{"formula": "Mg₃SeTe₂", "sg": "P3m1", "xc": "DFT-PBE", "bulk modulus B0 [GPa]": 37}
{"formula": "Al₃GaIn₄N₈", "sg": "P3m1", "xc": "PET-OMAD-S (machine-learned potential)", "bulk modulus B0 [GPa]": 157}
{"formula": "L12 AlPt₃", "case": "same cell size and shape as Pt₃Ga", "xc": "MACE-MPA-0 (machine-learned potential)", "bulk modulus B0 [GPa]": 213}
{"formula": "AsCaIn", "sg": "P3m1", "xc": "SevenNet-0+D3(BJ) (machine-learned potential)", "bulk modulus B0 [GPa]": 49}
{"formula": "C", "sg": "Fd-3m", "xc": "rev-vdW-DF2", "bulk modulus B0 [GPa]": 438, "lab value": "bulk modulus 442 GPa (diamond, ultrasonic measurement)"}
{"formula": "fcc nickel", "xc": "DFT-PBE", "bulk modulus B0 [GPa]": 195, "lab value": "bulk modulus 177 GPa (fcc)"}
{"formula": "AgCuAl3", "sg": "P2/m", "xc": "PET-OMat-S (machine-learned potential)", "bulk modulus B0 [GPa]": 84}
{"formula": "CdHgS₄Zn₂", "sg": "P3m1", "xc": "PET-OMat-S (machine-learned potential)", "bulk modulus B0 [GPa]": 58}
{"formula": "B2 cobalt monoaluminide", "xc": "EAM (force field)", "bulk modulus B0 [GPa]": 157, "lab value": "bulk modulus 162 GPa (CsCl type)"}
{"formula": "CdHgSSe", "sg": "P3m1", "xc": "vdW-DF-cx", "bulk modulus B0 [GPa]": 63}
{"formula": "VTi2NbSi8", "sg": "Amm2", "xc": "PET-OMAD-S (machine-learned potential)", "bulk modulus B0 [GPa]": 144}
{"formula": "L12 NbRu₃", "case": "P = 7.5 GPa", "xc": "PET-OMAD-S (machine-learned potential)", "bulk modulus B0 [GPa]": 307}